DFT results

r²SCAN+rVV10 predicts that Zn2CuO3 in Cm has a largest spin moment on one atom of 0.622 μB.
GGA-PBE gives FeLiF4 in I4_1/amd (remark: not the ground state) a largest spin moment on one atom of 3.795 μB.
PBE+U gives GdIr4In2Si4 in I-42m a largest spin moment on one atom of 6.920 μB.
vdW-DF-cx gives NbFeB in P-62m (remark: doubtful) a largest spin moment on one atom of 0.088 μB.
HSEsol predicts that an isolated sheet of NiIBr has a largest spin moment on one atom of 1.490 μB.
r²SCAN gives K3SbFe2O6 in C2/m a largest spin moment on one atom of 3.650 μB.
HSE predicts that Sn2VS6 in P-3m1 (+3% [0001] uniaxial strain, lateral dimensions fixed) has a largest spin moment on one atom of 1.195 μB.
r²SCAN gives Mn2PCl in R-3m a largest spin moment on one atom of 4.052 μB.
TPSS predicts that VHfO4 in P-4m2 has a largest spin moment on one atom of 0.885 μB.
GGA-PBEsol gives paraelectric hexagonal yttrium manganite a largest spin moment on one atom of 3.628 μB. Experiment gives YMnO3 (hexagonal ferroelectric, P63cm) an ordered moment of 3 μB (for Mn, neutron diffraction).
GGA-PBE predicts that FeTaO4 (iron(III) tantalate) in P2_1/c (uniaxial strain ∥ [100]: +2.4%) has a largest spin moment on one atom of 3.840 μB, an energy relative to the unstrained cell of 3.139 meV/atom and a uniaxial stress, positive in tension of 3.924 GPa. Experiment gives unstrained FeTaO4 (P42/mnm) an ordered moment of 2.96 μB (for Fe, 77 K).
HSE predicts that CrCaLiF6 in P-31c (+6.75% shear, axes [1-100] and [0001]) has a largest spin moment on one atom of 2.876 μB.
PBE+U predicts that FeSr2F6 in Cmce has a largest spin moment on one atom of 3.780 μB.
r²SCAN+rVV10 predicts that an isolated sheet of TiBr3 (titanium tribromide) has a largest spin moment on one atom of 0.899 μB.
GGA-PBEsol predicts that MoTiPb2O6 in Fm-3m (remark: doubtful) has a largest spin moment on one atom of 0.001 μB.
GGA-PBE predicts that YMnGe3 in Cmmm has a largest spin moment on one atom of 2.160 μB.